DFT results

Ga₂AlSb₃ (Imm2, no. 44); DFT-PBEsol; calculated min. direct gap: 0.446 eV
SnSiO4 (Cmmm), (010) surface, 6.4 Å film; PW91; calculated min. direct gap: 1.768 eV
wurtzite gallium arsenide(112̄0) slab, 4.0-Å-thick slab; HSE06@PBE; calculated min. direct gap: 2.412 eV; vs observed: bulk GaAs (zincblende, F-43m): band gap 1.4 eV
ordered Mg₀.₅Zn₀.₅O (P3m1, no. 156); DFT-PBEsol; calculated min. direct gap: 1.725 eV; vs observed: Mg0.5Zn0.5O (alloy, P63mc): band gap 4.5 eV (film)
WZ indium phosphide(101̄0) slab, 7.2-Å-thick slab; DFT-PBE; calculated min. direct gap: 1.175 eV; vs observed: InP (P63mc): band gap 1.42 eV (nanostructure, 300 K, photoluminescence)
Al₂CS(112̄0) slab (R3m, no. 160), 5.2-Å-thick slab; DFT-r2SCAN; calculated min. direct gap: 0.296 eV
α-gallium oxide(0001) slab, 6.8-Å-thick slab; DFT-PBE; calculated min. direct gap: 2.972 eV; vs observed: bulk Ga2O3 (corundum, R-3c): smallest direct gap 5.32 eV
chalcopyrite CuAlSe2 (I-42d), (110) surface, 4.0 Å film; DFT-PBE; calculated min. direct gap: 2.546 eV; vs observed: bulk CuAlSe2 (chalcopyrite, I-42d): band gap 2.67 eV (298 K)
MgSn₂O₃ (Cmc2₁, no. 36), nanosheet, 2L; r2SCAN+D3(BJ); calculated min. direct gap: 1.894 eV
Al₃PAs₂(112̄0) slab (P3m1, no. 156), 9.9-Å-thick slab; DFT-PBE; calculated min. direct gap: 1.032 eV
BaAg₂SnS₄ (I222, no. 23); WC; calculated min. direct gap: 0.902 eV
zabuyelite (lithium carbonate) (C2/c, no. 15), (001) face, 8.7-Å-thick slab; HSE06@PBE; calculated min. direct gap: 6.875 eV; vs observed: bulk Li2CO3 (C2/c): optical gap 7.5 eV (roughly, between 7.1 and 7.6 eV by the onset's assumed shape, at 295 K, by reflection electron energy loss spectroscopy)